Within PET-MAD-S 1.6+D3(BJ) (machine-learned potential), Ga₃SeS₂ (C2/m) is found to have an atomic volume of 22.4 Å^3/atom.
Within DFT-PBE, stishovite (silica) (P4₂/mnm) (uniaxial [110] strain of +1.2%) is found to have a lattice parameter a of 4.262 Å, a lattice constant c of 2.685 Å, a theoretical density of 4.093 g/cm3, an average nearest-neighbor distance of 1.774 Å, a shortest O nearest-neighbour distance of 1.770 Å and a longest center-to-vertex distance in the O coordination polyhedron of 1.865 Å. As measured, unstrained SiO2 (stishovite (rutile structure), P42/mnm) has a density of 4.29 g/cm³ (298 K). As measured, unstrained SiO2 (stishovite, P42/mnm) has a = 4.18, c = 2.667 Å.
NiAgCu2In2 (P-6m2) (at 4.5 GPa) was studied in DFT-PBE, where its atomic volume equals 15.6 Å^3/atom.
ilmenite sodium antimonate (R-3) (biaxial ε∥ = -1.2%, (0001) plane) was studied in PET-OMAD-S (machine-learned potential), where its E(ε) − E(0) equals 3.285 meV/atom and its avg. in-plane stress (+ = tension) equals -3.344 GPa.
A sheet of AgBiCl4 was studied in DFT-PBE, where its E_vac − E_VBM equals 5.98 eV.
NaBaZrBiO6 (P4/nmm) (-1% uniaxial strain along [110]) was studied in DFT-r2SCAN, where its atomic volume equals 14.4 Å^3/atom.
Within CHGNet 0.3.0 (machine-learned potential), TiV₃O₈ (P2/m) is found to have an atomic volume of 10.4 Å^3/atom.
rubidium nickel chloride (P6₃/mmc) (biaxial ε∥ = -3%, (0001) plane) was studied in PET-OMat-S (machine-learned potential) (remark: without LO-TO splitting), where its maximum zone-center phonon frequency (no LO-TO splitting) equals 280 cm-1.
Within DFT-r2SCAN, ordered Ti₀.₇₅Zr₀.₂₅O₂ (P-4m2) is found to have an atomic volume of 10.2 Å^3/atom.
Within DFT-r2SCAN, stannite-type copper manganese tin selenide is found to have an average DOS within approximately ±0.2 eV of the Fermi level of 0.098 states/eV per atom, a spin polarisation in the vicinity of the Fermi level of 11.26 % and a highest spin moment of any atom of 4.159 μ_B.
Within rev-vdW-DF2, ScGe₂SbTe₅ (P3m1) (biaxial ε∥ = -3%, (0001) plane) is found to have an E(ε) − E(0) of 14.40 meV/atom and an avg. in-plane stress (+ = tension) of -2.715 GPa.
Within PET-MAD-S 1.6+D3(BJ) (machine-learned potential), sodium hydrosulfide (P2₁/m) (under +1.8% shear between [001] and [010]) is found to have an E(ε) − E(0) of 0.189 meV/atom and a σ_shear of 0.173 GPa.
MoReTe4 (P-6m2) (at 1.5 GPa) was studied in DFT-PBE, where its highest spin moment of any atom equals 0.542 μ_B.
Ga₄Al₂P₅As (Cm) (biaxial ε∥ = -1%, (001) plane) was studied in HSE06@PBE, where its calculated lowest direct bandgap equals 2.181 eV.
Within DFT-PBE, Ni₂Cu₃ (I4/mmm) (uniaxial ε_[110] = +3%, ε⊥ = 0) (remark: doubtful) is found to have an average DOS within approximately ±0.2 eV of the Fermi level of 0.852 states/eV per atom.
Within DFT-PBE, Ge2N2O (Cmc21) (+2% biaxial strain in the (100) plane) is found to have an atomic volume of 14.7 Å^3/atom. Experimentally, unstrained Ge2N2O (Cmc21) has a volume of 13.68 Å³/atom (diffraction).
SrLaCuO₄ (I4mm) was studied in DFT-r2SCAN, where its calculated E_gap equals 0.00 eV.
Within optB88-vdW, TaWSe₄ (P-6m2) is found to have an average DOS within approximately ±0.2 eV of the Fermi level of 0.431 states/eV per atom.
Within GFN1-xTB (tight binding), titanium dioxide (P3₁21) (biaxial ε∥ = +2%, (0001) plane) is found to have an E(ε) − E(0) of 2.505 meV/atom and an avg. in-plane stress (+ = tension) of 1.181 GPa.
Zn₂Ag₂AlAs (P4mm) was studied in PET-OMAD-S (machine-learned potential), where its elastic stiffness coefficient c11 equals 102.8 GPa, its elastic stiffness coefficient c12 equals 70.87 GPa, its elastic stiffness coefficient c13 equals 68.97 GPa, its elastic stiffness coefficient c33 equals 150.3 GPa and its elastic stiffness coefficient c44 equals -53.96 GPa.
GeBiGaS₄ (I-4m2) (pressure: 1.5 GPa) was studied in DFT-PBE, where its atomic volume equals 21.8 Å^3/atom.
Within DFT-PBE, ZrVC₂ (P4/mmm) is found to have a Fermi-level density of states of 0.512 states/eV per atom and a mean magnitude of the group velocity on the Fermi surface of 3.836 10⁵ m/s.
Within GW (G₀W₀@PBE), GeSi3O8 (C2/m) (+2% uniaxial strain along [001]) is found to have a calculated lowest direct bandgap of 6.856 eV.
Within EAM (force field), CoAg₂Al₃ (P3m1) (uniaxial [1-100] strain of -1%) (remark: doubtful: it relaxed to a cell whose proportions differ from the given one's by over 8%) is found to have an E(ε) − E(0) of 0.590 meV/atom and a σ (uniaxial, tension positive) of -1.200 GPa.